DFT results

CaAgBi (P63mc), at 2 GPa by PET-OMat-S (machine-learned potential) → volume per atom 26.3 Å³/atom
Ba₂SnTe₃ (C2/c) by r²SCAN → enthalpy of formation -1.46 eV/atom
Hf₄BN₃ (Pm-3m) by revTPSS → volume per atom 12.0 Å³/atom
Na2LaYS4 (I-4m2) by GGA-PBEsol → enthalpy of formation -1.85 eV/atom
Mg₃Y₂Co₂ (Cmmm), strained +1.2% in shear between [100] and [010] by r2SCAN+rVV10 → density of electronic states g(E) within roughly 0.2 eV on either side of the Fermi level 0.662 states/eV per atom
germanium selenide (Pmma) by LDA → volume per atom 27.4 Å³/atom [experiment: GeSe (Pnma): volume 22.57 Å³/atom (diffraction)]
LaFeGa5 (P4/mmm) by GGA-PBEsol (remark: not the ground state; doubtful) → density of electronic states g(E) within roughly 0.2 eV on either side of the Fermi level 0.486 states/eV per atom
CuSnZn2O4 (Imm2), at 4 GPa by rev-vdW-DF2 → largest O–ligand distance in the first coordination shell 2.195 angstrom, volumetric strain -14.23 %
chromium titanium aluminum carbide (P6₃/mmc), pressure: 10 GPa by r²SCAN → calculated VBM–CBM gap 0.00 eV
Ca₂AuGe₂ (C2/m) by MACE-MPA-0 (machine-learned potential) → bulk modulus B 55 GPa
C4H8N12S6 (P21/c) by r2SCAN+D3(BJ) → calculated direct gap Eg,dir 0.524 eV
Hg₃SnS₄ (Pm-3m) by vdW-DF3-opt2 → calculated VBM–CBM gap 0.00 eV
In2GaAlN4 (Amm2) by HSE → largest Ga–ligand distance in the first coordination shell 1.977 angstrom
Zn5HgSe6 (P1) by r²SCAN → volume per atom 21.5 Å³/atom
Ca₃FeNb₂O₉ (P-3m1) by sX-LDA → net magnetic moment μ 0.27 μB/atom
ScNiCr₂O₆ (R3), -3.6% uniaxial deformation along [11-20] by HSE → largest atomic spin magnetic moment 2.815 μB